First-principles data

With PBEsol, we obtain for In_B (site 1 of 3) in B3Al4NAs6 (Cm) (1/9 substitution) a substitution energy E_sub of -0.69 eV.
Calculations on neutral Mg_Te in HgMgSeTe (R3m) (28-atom supercell) with PBEsol (remark: doubtful) yield a net magnetic moment of the simulation cell (spin only) of 0.050 Bohr magnetons.
Calculations on the In2NSb (11-20) surface (R3m) (t_film = 7.8 Å) with PBE yield a density of states within about 0.2 eV of the Fermi energy of 0.154 states/eV per atom.
With LDA, we obtain for the (100) surface of Si2CGe (Pmn21) (5.1 Å film) (remark: doubtful: it includes the strain energy of another functional's geometry) a surface energy σ of 1.61 J m-2.
With LDA (VWN), we obtain for AlVSe4 (P2/m) a density of states within about 0.2 eV of the Fermi energy of 0.476 states/eV per atom and a highest spin magnetic moment among all atomic sites of 0.000 Bohr magnetons.
With r2SCAN+D4, we obtain for I_Te in BiSbSe2Te (R3m) (1/7 substitution) a calculated max. energy gap near EF of 0.690 eV and a calculated E_gap (HOMO-LUMO) of 0.000 eV. In experiments on undoped BiSbSe2Te (alloy, R-3m), the band gap is 0.26 eV (5 K, onset of infrared transmittance).
Calculations on the gamma-tellurium dioxide (010) surface (P212121) (t_film = 7.7 Å) with PBE yield an E_vac − E_VBM of 5.91 eV.
Calculations on neutral V_Ge (site 1 of 3) in SiGe3 (P-6m2) (32-atom supercell) with optB88-vdW (remark: doubtful) yield a net magnetic moment of the simulation cell (spin only) of 0.335 Bohr magnetons and a highest spin magnetic moment among all atomic sites of 0.042 Bohr magnetons.
With PBE, we obtain for the Al2ScInO6 (010) surface (P21/c) (t_film = 7.7 Å) an E_vac − E_VBM of 5.87 eV.
With PET-OMAD-S (machine-learned potential), we obtain for Zn2HgCdS4 (P3m1) (remark: without LO-TO splitting) a highest phonon wavenumber at q = 0 (without LO–TO splitting) of 332 1/cm.
With PBE, we obtain for Sb_Se in PbLi4Se2I2 (P4/mmm) (Sb doping level: 12.5%) a net magnetic moment of the simulation cell (spin only) of 1 Bohr magnetons and a highest spin magnetic moment among all atomic sites of 0.415 Bohr magnetons.
Calculations on Al3Ga2P3As2 (Cm) with PBEsol yield a volume of 21.3 Å³/atom.
Calculations on the FeCo (110) surface (Pm-3m) (t_film = 8.0 Å) with PBEsol yield a calculated band gap of 0.00 eV. As measured, bulk FeCo (phase not stated) has a band gap of 0 eV (metallic, no gap).
Calculations on a (111) surface slab of GaFe3 (about 8 Å thick, with manganese in place of the outermost iron) with LDA yield a calculated band gap of 0.00 eV.
Calculations on the α-cesium fluorosulfite (010) surface (t_film = 9.5 Å) with PBEsol yield a surface energy σ of 0.16 J m-2.
With RPBE+U, we obtain for the Fe2MoHfSb2 (11-20) surface (R3m) (t_film = 6.3 Å) (remark: doubtful) a calculated band gap of 0.00 eV.
Calculations on FeTiS2 (P-3m1) with LDA yield a density of states within about 0.4 eV of the Fermi energy of 0.889 states/eV per atom, a near-EF spin polarization of -55.35 % and a highest spin magnetic moment among all atomic sites of 2.182 Bohr magnetons.
With PBE, we obtain for neutral V_Mo (next to 3 Se and 3 Te) in MoWSeSTe2 (P3m1) (36-atom cell, chemical potentials of the pure elements) (remark: doubtful: it includes the strain energy of another functional's geometry) an E_form of 3.64 eV.
Calculations on an atomically thin sheet of GaInS2 (R3m) (thickness 1 layer) with PBE+D3 (remark: doubtful) yield an E_vac − E_VBM of 6.21 eV.
Calculations on the Al12Ta (001) surface (Im-3) (t_film = 11.5 Å) with PBE yield an electron work function of 4.13 eV.
Calculations on AlScLu2O6 (R3) with HSE06 yield a calculated band gap of 6.48 eV.
With PBE, we obtain for N_O in Cu2SrO2 (I41/amd) (N doping level: 12.5%) an a-axis lattice constant of 5.556 angstrom, a lattice parameter c of 9.851 angstrom and a mean distance between the dopant and its 2 nearest neighbours of 1.809 angstrom.
Calculations on a neutral C vacancy in SiC (I-4m2) (under +1% of biaxial strain in the (001) plane, 32-atom cell) with RPBE yield a net magnetic moment of the simulation cell (spin only) of 1.938 Bohr magnetons and a highest spin magnetic moment among all atomic sites of 0.123 Bohr magnetons.
Calculations on an atomically thin sheet of 2H-tungsten disulphide (4 ML) with LDA (VWN) yield a calculated direct gap Eg,dir of 1.802 eV. In experiments on bulk WS2 (P63/mmc), the smallest direct gap is 2.0 eV (300 K, A exciton transition energy, exciton binding not added).
With LDA, we obtain for the B1 lead(II) selenide (110) surface (t_film = 19.8 Å) (remark: doubtful: it includes the strain energy of another functional's geometry) a surface energy σ of 0.54 J m-2.
With r²SCAN, we obtain for the (100) surface of Ta2Nb3WC6 (C2/m) (14.1 Å film) (remark: doubtful: it includes the strain energy of another functional's geometry) a surface energy σ of 3.07 J m-2.
Calculations on an atomically thin sheet of orthorhombic germanium monoselenide (2 ML) with rev-vdW-DF2 yield an average nearest-neighbour interatomic distance of 2.553 angstrom, a thickness t measured between outermost atomic centres of 8.119 angstrom and a mean spacing of neighbouring layers of 5.547 angstrom.
With PBEsol, we obtain for the L10 FeNi (110) surface (P4/mmm) (t_film = 7.0 Å) an average nearest-neighbour interatomic distance of 2.430 angstrom, a film thickness (nucleus to nucleus) of 5.203 angstrom and a minimum atomic pair distance r_min of 2.423 angstrom.
With PBEsol, we obtain for the (11-20) surface of CoAuSi4 (R-3m) (3.9 Å film) a calculated band gap of 0.00 eV.
With PBEsol, we obtain for an atomically thin sheet of Hf2CuLiSe5 (Cmcm) (thickness 1 layer) an E_vac − E_VBM of 4.59 eV.
With r2SCAN+rVV10, we obtain for Ga substituting for Al in V3Al (Pm-3n) (1 in 8) (remark: doubtful: it includes the strain energy of another functional's geometry) a substitution energy E_sub of -0.30 eV.
With rigid-ion Morse (force field), we obtain for polar orthorhombic zirconium dioxide a volume of 11.4 Å³/atom. In experiments on ZrO2 (Pca21), the volume is 11.28 Å³/atom (diffraction).